Simulation summary

PuRuB4 [#65] (+3% uniaxial deformation along [010], cell otherwise fixed) was studied in DFT (PBEsol) (remark: not the ground state), where its N(E) within ~0.4 eV of EF equals 0.886 states/eV per atom, its spin polarisation of the electronic states near the Fermi level equals 69.96 %, its maximum local spin moment equals 4.202 μ_B, its strain energy equals 14.00 meV/atom and its σ_uniaxial (tensile > 0) equals 14.39 GPa.

Ta4Cu [#87] was studied in HISS+SOC, where its atomic volume equals 17.1 Å³/atom.

Within WC, SrHOF [#186] (remark: doubtful) is found to have an orientationally averaged effective hole mass (harmonic average) of 5.046 m₀.

Co3AuSn6 [R-3m] was studied in r2SCAN meta-GGA, where its atomic volume equals 19.3 Å³/atom.

cubic CaSiO3 perovskite (-2.25% biaxial (001) strain at constant perpendicular cell length) was studied in r2SCAN meta-GGA, where its orientationally averaged effective hole mass (harmonic average) equals 0.878 m₀, its strain energy equals 18.33 meV/atom and its average in-plane stress (σxx + σyy)/2 (tensile > 0) equals -14.44 GPa.

W3As4 [#139] was studied in AM05, where its N(E) within ~0.2 eV of EF equals 0.545 states/eV per atom.

Within rVV10, FeCo4Ni [#191] is found to have a calculated band gap of 0.00 eV.

Within DFT (PBEsol), MgCdHg2Se4 [R3m] (R3m order with 20% unlike pairs) is found to have an atomic volume of 28.1 Å³/atom.

Experimentally, C13H10N4O5 (C2) has a volume of 9.89 Å³/atom (120 K, diffraction). C13H10N4O5 [#5] was studied in r2SCAN+D3(BJ), where its atomic volume equals 9.5 Å³/atom.

Within MACE-MPA-0 (machine-learned potential), Mn3Ir4 [#139] is found to have an elastic constant C44 of 137.9 GPa, a Voigt-Reuss-Hill Poisson ratio ν_VRH of 0.222, a polycrystalline longitudinal elastic wave velocity vl of 4.678 km/s, a polycrystalline transverse sound velocity of 2.796 km/s and a Debye temperature (elastic) of 389.5 K.

InGaAl2BAs5 [#8] was studied in r2SCAN meta-GGA, where its ΔEf equals -0.33 eV per atom.

Nb4Al3 [I4/mmm] was studied in PET-OMAD-S (machine-learned potential), where its lowest zone-centre optic mode frequency (negative when imaginary) equals 84.42 cm⁻¹.